orthorhombic La<sub>4</sub>NaO<sub>8</sub>V [No. 65]; r2SCAN; net spin moment 0.0 μ_B/atom
tetragonal Br<sub>2</sub>F<sub>2</sub>PbSn [No. 99]; r2SCAN; CBM effective mass 0.42 mₑ
rhombohedral Al<sub>2</sub>GaIn<sub>2</sub>P<sub>5</sub> [No. 160]; GFN1-xTB (tight binding); volume per atom 23 Å^3/atom
rock-salt FK, +2.4% biaxial strain in the (001) plane, other dimensions held; LDA; E<sub>strained</sub> − E<sub>unstrained</sub> 5.015 meV per atom; ⟨σ<sub>∥</sub>⟩ (tension positive) 2.308 GPa
Hf4ZrO10 [C2/m]; MACE-MPA-0 (machine-learned potential); formation energy per atom -3.6 eV atom⁻¹
hexagonal Al<sub>2</sub>B<sub>2</sub>N<sub>3</sub>Sb [No. 187]; rev-vdW-DF2; formation energy per atom 2.0 eV atom⁻¹
AlAs<sub>2</sub>Br<sub>2</sub>Nb, 2D form, +1.6% biaxial strain in its plane; HSE06@PBE (remark: doubtful); ionization potential (IP) 5.7 eV
Co3PtTe4 [P2/m]; PBE; net spin moment 0.1 μ_B/atom
SnGe3Si2N8 [Pm], -0.5% uniaxial strain along [100]; PBEsol; volume per atom 12 Å^3/atom
orthorhombic AgAl [No. 65], at 2.5 GPa; EAM (force field) (remark: doubtful: it relaxed to a cell whose proportions differ from the given one's by over 8%); volume per atom 17 Å^3/atom [experimental value: AgAl (R-3m) at ambient pressure: volume = 17.18 Å³/atom (diffraction)]
trigonal Hf<sub>2</sub>Mo<sub>3</sub>N<sub>6</sub>W [No. 156], at 6 GPa; WC; N(E) within ~0.4 eV of E<sub>F</sub> 0.393 states/eV per atom
orthorhombic CoNiSn<sub>2</sub> [No. 58]; PET-OMat-S (machine-learned potential); volume per atom 17 Å^3/atom
monoclinic Mn<sub>5</sub>Na<sub>7</sub>O<sub>12</sub> [No. 5]; PBE+U; formation energy per atom -1.9 eV atom⁻¹
Sr2TiPbO6 [P4/mmm]; PBE; bulk modulus 133 GPa
vacancy-ordered double perovskite K2PtBr6 [Fm-3m]; PBEsol; formation energy per atom -1.1 eV atom⁻¹ [experimental value: formation enthalpy = -1040 kJ/mol (single crystal, 298 K)]
trigonal CHfNTa [No. 156]; PBEsol; density 13.86 g/cm³; ⟨d<sub>NN</sub>⟩ 2.251 Å; lattice parameter a 3.048 Å; c-axis length 5.739 Å; average of the 6 shortest interatomic distances from the Hf site 2.302 Å
Ag2PNS4 [Cm]; PBE+D3(BJ); formation energy per atom 0.2 eV atom⁻¹
rhombohedral CuI<sub>4</sub>Na<sub>3</sub> [No. 166], at 1 GPa; PBE; volume per atom 30 Å^3/atom
tetragonal Co<sub>2</sub>Fe<sub>3</sub> [No. 139]; EAM (force field); elastic stiffness constant C<sub>44</sub> 127.0 GPa
trigonal Ga<sub>2</sub>Ge<sub>2</sub>O<sub>5</sub> [No. 164], at 1 GPa; LDA; volume per atom 11 Å^3/atom
As<sub>2</sub>Sb<sub>2</sub>SeTe<sub>5</sub>, 2D form; HSE06; theoretical energy band gap 0.6 eV
orthorhombic As<sub>3</sub>GaIn<sub>3</sub>P [No. 25], +1.5% uniaxial strain along [100], other dimensions held; PBEsol; E<sub>strained</sub> − E<sub>unstrained</sub> 1.678 meV per atom; stress along the uniaxial loading direction (positive for tension) 1.459 GPa
rhombohedral GeTe; PET-MAD-S 1.6 (machine-learned potential); min. optical phonon freq. at Γ (imag. as negative) 112.0 cm^-1
n = 2 Ruddlesden–Popper O<sub>7</sub>Sr<sub>3</sub>Ti<sub>2</sub>, +1% biaxial strain in the (001) plane; PET-OMAD-S (machine-learned potential); volume per atom 13 Å^3/atom [experimental value: unstrained O7Sr3Ti2 (I4/mmm): volume = 12.92 Å³/atom (diffraction)]
rhombohedral CNTaV [No. 160]; WC (remark: doubtful: it includes the strain energy of another functional's geometry); formation energy per atom -0.9 eV atom⁻¹
BiInN2 [P4/mmm]; PBEsol (remark: without LO-TO splitting); highest phonon wavenumber at q = 0 (without LO–TO splitting) 275 cm^-1
CsCl-type CuZr, +3% biaxial strain in the (111) plane; PBEsol; volume per atom 17 Å^3/atom
orthorhombic O<sub>6</sub>PbSnSrTi [No. 25], +3% biaxial strain in the (001) plane; HSE03; theoretical energy band gap 3.7 eV
monoclinic C<sub>4</sub>Ta<sub>2</sub>TiV [No. 10], +1% biaxial strain in the (001) plane; MACE-MPA-0 (machine-learned potential); volume per atom 11 Å^3/atom
monoclinic Pb<sub>7</sub>S<sub>6</sub>Se [No. 12], +2% uniaxial strain along [001], other dimensions held; mBJ; hole conductivity effective mass (directional harmonic mean) 0.201 mₑ
Cs2RbI3 [I4/mmm], +3% uniaxial strain along [001]; PBEsol; lattice parameter a 5.324 Å; c-axis length 23.26 Å; density 3.687 g/cm³; ⟨d<sub>NN</sub>⟩ 3.765 Å; shortest Rb–X distance (X in the first shell) 3.764 Å; maximum distance from Rb to its first-shell neighbors 3.792 Å
orthorhombic AlCaLiP<sub>2</sub> [No. 47]; PBE; volume per atom 24 Å^3/atom